Calculated properties

Calculations on HfSn₃O₈ in No. 12 (+0.8% (001) biaxial strain) with HSE06@PBE yield a computed band gap of 3.6 eV.

Calculations on Cu₂CdSnO₄ in No. 164 with DFT-r2SCAN yield a volume of 15 Å³ per atom.

Calculations on Ga₂Al₂N₃As in No. 8 (+3% (010) biaxial strain) with DFT (LDA) yield a longest distance from Al to its first shell of neighbours of 2.170 Å and a strain normal to the (010) plane of -2.441 %.

With DFT (LDA), we obtain for ZrHfN₂ in No. 123 a formation energy of -2.2 eV per atom.

With DFT-r2SCAN, we obtain for Sr₃HfTi₂O₉ in No. 123 (external pressure of 16 GPa) (remark: doubtful) a hole mass (harmonic mean over directions) of 1.185 m_e.

Calculations on Rb₃TaSe₄ in No. 121 with PW91 yield a computed smallest direct gap of 2.345 eV.

Calculations on CsReN₂F₂ in No. 15 (uniaxial strain ε = -2% along [100]) with DFT-PBEsol yield a lattice constant a of 9.032 Å, a lattice constant b of 8.001 Å, a lattice constant c of 6.532 Å, a density of 5.756 g/cm³, a mean distance to the nearest neighbour of 1.997 Å and a shortest distance from N to its first shell of neighbours of 1.743 Å.

With DFT-PBE, we obtain for Rb₃NaLi₄S₄ in No. 215 a computed smallest direct gap of 2.275 eV.

With rVV10, we obtain for In₄TeSeS₂ in No. 156 an elastic constant C44 of 10.02 GPa and a Poisson's ratio (Hill average) of 0.288.

Calculations on a 2D sheet of InGaSe₂ (uniaxial ΔL/L0 = +0.8% along the in-plane direction orthogonal to a shortest lattice vector) with DFT-PBE (remark: doubtful) yield an electron affinity of 4.5 eV.

With SevenNet-l3i5 (machine-learned potential), we obtain for ZrSi₃O₈ in No. 10 a volume of 9 Å³ per atom.

Calculations on zinc blende GeC with DFT-PBEsol yield a formation energy of 0.4 eV per atom.

With DFT-PBEsol, we obtain for Ba2TeO5 in C2/c a density of 6.263 g/cm³, a mean distance to the nearest neighbour of 2.108 Å, a lattice constant a of 13.01 Å, a lattice constant b of 6.115 Å, a lattice constant c of 7.682 Å and a β of the conventional cell of 123.2 °.

With GW (G0W0@PBE), we obtain for B1 AgBr a computed smallest direct gap of 3.691 eV. As measured, AgBr (phase not stated) has a smallest direct gap of 4.44 eV (4.2 K, exciton peak plus binding energy, optical absorption).

Calculations on HT-clinoenstatite MgSiO₃ (uniaxial strain ε = +0.5% along [100]) with DFT-PBE (remark: without LO-TO splitting) yield a highest zone-center phonon of 1032 cm⁻¹. Experiment gives unstrained MgSiO3 (R-3) a highest zone-centre phonon of 802 cm⁻¹ (powder, 293 K, Raman spectroscopy).

Calculations on C40 TaSi₂ (uniaxial strain ε = -1.5% along [11̄00]) with PET-OMAD-S (machine-learned potential) yield an energy relative to the unstrained cell of 3.124 meV/atom and a uniaxial stress, positive in tension of -4.787 GPa.

With PET-OMat-S (machine-learned potential), we obtain for Pb₇SSe₃Te₃ in No. 8 a formation energy of -0.5 eV per atom.

With GFN1-xTB (tight binding), we obtain for a 2D sheet of NbWS₂Se₂ (ε_biax = -1.6% in plane) a computed band gap of 0.0 eV.

Calculations on HfTiN₂ in No. 187 with DFT-PBEsol yield a lattice constant a of 2.978 Å, a lattice constant c of 5.548 Å, a density of 9.912 g/cm³, a mean distance to the nearest neighbour of 2.192 Å, a shortest distance from N to its first shell of neighbours of 2.175 Å and a longest distance from N to its first shell of neighbours of 2.244 Å.

With DFT-PBEsol, we obtain for Co₃Au₃Sn₂ in No. 38 (uniaxial strain ε = -2% along [100]) a density of states within about 0.2 eV of the Fermi level of 1.141 states/eV per atom, a spin polarisation near the Fermi level of -63.16 % and a largest spin moment on one atom of 1.566 μB.

Calculations on anatase-type SnO₂ in No. 141 (-1.2% (001) biaxial strain) with DFT-PBEsol yield a lowest optical phonon at the zone centre (negative if imaginary) of 146.4 cm⁻¹, a mean electronic relative permittivity of 4.148 and a long-wavelength refractive index (mean over directions) of 2.037. Experimentally, unstrained SnO2 (P42/mnm) has a refractive index of 2.09 (at 589 nm). Experimentally, unstrained SnO2 (rutile, P42/mnm) has an electronic permittivity of 4 (directional average).

Calculations on CdZnS₂ in No. 156 with HSE06@PBE yield a computed smallest direct gap of 2.421 eV.

With PET-MAD-S 1.6+D3(BJ) (machine-learned potential), we obtain for Ba2YPaO6 in Fm-3m (at 2.5 GPa) a volume of 17 Å³ per atom.

Calculations on Li₂TaNbO₆ in No. 148 (+1.5% (0001) biaxial strain) with MACE-MPA-0 (machine-learned potential) yield a volume of 11 Å³ per atom.

Calculations on BN in F-43m (-1.6% biaxial strain in the (001) plane) with DFT-PBE (remark: without LO-TO splitting) yield a highest zone-center phonon of 1063 cm⁻¹. Experiment gives unstrained BN (zinc blende, F-43m) a highest zone-centre phonon of 1055 cm⁻¹ (UV Raman).

Calculations on Ti₂Mo₂CN₃ in No. 156 (uniaxial strain ε = -1.5% along [0001]) with optB88-vdW (remark: doubtful) yield a magnetic moment of 0.1 μB per atom.

With LDA (VWN), we obtain for TaZn₂ in No. 227 (uniaxial [111] strain of +1%, laterally clamped) a density of states at the Fermi level of 0.397 states/eV per atom.

With DFT-r2SCAN, we obtain for Ni₄AuCuSn₂ in No. 166 (remark: doubtful: it includes the strain energy of another functional's geometry) a formation energy of -0.1 eV per atom.

With DFT-PBE, we obtain for Sr₂HfTiO₆ in No. 123 (-2.4% (001) biaxial strain) a volume of 13 Å³ per atom.

With MACE-MPA-0 (machine-learned potential), we obtain for MgHf₂O₅ in No. 63 (external pressure of 5 GPa) a volume of 13 Å³ per atom.

Calculations on AgMg₂GaSe₄ in No. 31 with optB86b-vdW yield a hole mass (harmonic mean over directions) of 0.489 m_e.

With DFT-PBEsol, we obtain for HgPbSTe in R3m (on the lattice of CdPbSTe) a mean distance to the nearest neighbour of 2.889 Å and a mean distance from the Hg site to its 6 nearest neighbours of 2.904 Å.